{"compound": "barium hexafluoroplumbate", "space_group": "No. 166", "system": "neutral hydrogen interstitial defect (H_i), 24 atoms/cell", "method": "PBEsol+D3(BJ)", "net spin moment of the cell [μB]": 0.999, "largest spin moment on one atom [μB]": 0.277}
{"compound": "Cs3GaF6", "space_group": "No. 148", "method": "PBE0", "calculated widest gap near the Fermi level [eV]": 8.873, "calculated gap between filled and empty levels [eV]": 8.873}
{"compound": "SrCa2Ga2 (1 0 0)", "space_group": "No. 139", "system": "thickness t = 14.5 Å", "method": "r²SCAN+SOC", "remark": "doubtful: it includes the strain energy of another functional's geometry", "surface energy [J/m2]": 0.6}
{"compound": "Fe3Co4Al", "space_group": "No. 123", "system": "zinc-for-cobalt substitution (ZnCo), 1 of 16 replaced", "method": "PBEsol", "density of states within about 0.4 eV of the Fermi level [states/eV per atom]": 0.709, "spin polarisation near the Fermi level [%]": -46.41, "net spin moment of the cell [μB]": 54.28, "largest spin moment on one atom [μB]": 2.771}
{"compound": "In3GaAsSb3", "space_group": "R3m", "system": "(11-20) surface, 4.5 Å film", "method": "r2SCAN", "electron affinity [eV]": 3.7}
{"compound": "W2NiCuAl4", "space_group": "No. 47", "method": "r²SCAN-L", "density of states within about 0.4 eV of the Fermi level [states/eV per atom]": 0.459}
{"compound": "CrTi3C2N2", "space_group": "No. 99", "system": "neutral nitrogen monovacancy (VN) (next to 4 Cr and 2 Ti), pure-element reservoirs, 32-atom supercell", "method": "HSE06", "remark": "doubtful: it includes the strain energy of another functional's geometry", "defect formation energy [eV]": 1.8}
{"compound": "Ti4AuAg", "space_group": "No. 123", "system": "neutral gold monovacancy (VAu), pure-element reservoirs, 24-atom supercell", "method": "PET-OMat-S (machine-learned potential)", "defect formation energy [eV]": 2.0}
{"compound": "calcium hexafluorotitanate (0 0 1)", "space_group": "No. 225", "system": "thickness t = 12.3 Å", "method": "r²SCAN+D3(BJ)", "electron affinity [eV]": 4.5}
{"compound": "Sr2IrBiO6", "space_group": "P-1", "method": "r2SCAN", "remark": "not the ground state; doubtful", "Poisson's ratio (Hill average)": 0.376, "longitudinal speed of sound in a polycrystal [km/s]": 4.823, "transverse speed of sound in a polycrystal [km/s]": 2.153, "elastic Debye temperature [K]": 297.7}
{"compound": "CaCu2O3", "space_group": "Pmmn", "system": "Li substituting for Ca, 1 in 8", "method": "HSE06", "remark": "doubtful: the cells may differ in a second way, such as a distortion that only some of them made, so their differences needn't come from the stated change", "substitution energy [eV]": 2.7}
{"compound": "RuCo2Ni2Al5", "space_group": "No. 8", "method": "PBEsol", "remark": "doubtful: it relaxed to a cell whose proportions differ from the given one's by over 8%", "net moment [μB/atom]": 0.1}
{"compound": "diyttrium carbide (11-20)", "space_group": "No. 164", "system": "thickness t = 7.1 Å", "method": "r2SCAN", "density of states within about 0.2 eV of the Fermi level [states/eV per atom]": 0.492}
{"compound": "CrAlSe3", "space_group": "P21/m", "system": "sheet, 2 layers", "method": "rVV10", "electron affinity [eV]": 4.8}
{"compound": "Y5ZrN6", "space_group": "No. 12", "system": "oxygen-for-nitrogen substitution (ON) (site 1 of 2), 1 of 18 replaced", "method": "LDA", "density of states within about 0.4 eV of the Fermi level [states/eV per atom]": 0.155}
{"compound": "GeSiC3", "space_group": "No. 8", "system": "neutral antisite silicon on the germanium sublattice (SiGe) (4-fold site), 30 atoms/cell", "method": "LAK", "density of states within about 0.4 eV of the Fermi level [states/eV per atom]": 0.104}
{"compound": "Mg3Ga", "space_group": "P-6m2", "system": "(11-20) surface, 6.4 Å film", "method": "HISS", "calculated band gap [eV]": 0.0}
{"compound": "Mg4Zn4S7Se", "space_group": "No. 6", "system": "neutral sulfur monovacancy (VS) (site 2 of 7), pure-element reservoirs, 32-atom supercell", "method": "r²SCAN+D3(BJ)", "remark": "doubtful: it includes the strain energy of another functional's geometry", "defect formation energy [eV]": 4.5}
{"compound": "YRh2Pt", "space_group": "No. 12", "method": "HSE03", "density of states within about 0.4 eV of the Fermi level [states/eV per atom]": 0.508}
{"compound": "NiSe2V2O10", "space_group": "No. 2", "system": "neutral oxygen monovacancy (v_O) (site 5 of 5), 30 atoms/cell", "method": "r2SCAN", "largest shift of a host atom [Å]": 0.372}
{"compound": "RuCu2Al6 (10-11)", "space_group": "No. 164", "system": "thickness t = 9.9 Å", "method": "PET-MAD-S 1.6 (machine-learned potential)", "surface energy [J/m2]": 1.6}
{"compound": "Hf5Si3", "space_group": "No. 193", "system": "ruthenium-for-silicon substitution (RuSi), 1 of 12 replaced", "method": "HSE06", "density of states within about 0.4 eV of the Fermi level [states/eV per atom]": 0.430}
{"compound": "β-TaNO", "method": "evGW@r²SCAN", "calculated widest gap near the Fermi level [eV]": 2.924, "calculated gap between filled and empty levels [eV]": 2.924, "measured": "band gap 2.4 eV (powder, diffuse reflectance)"}
{"compound": "MgTaN2", "space_group": "No. 141", "method": "r2SCAN", "energy of formation [eV/atom]": -1.3}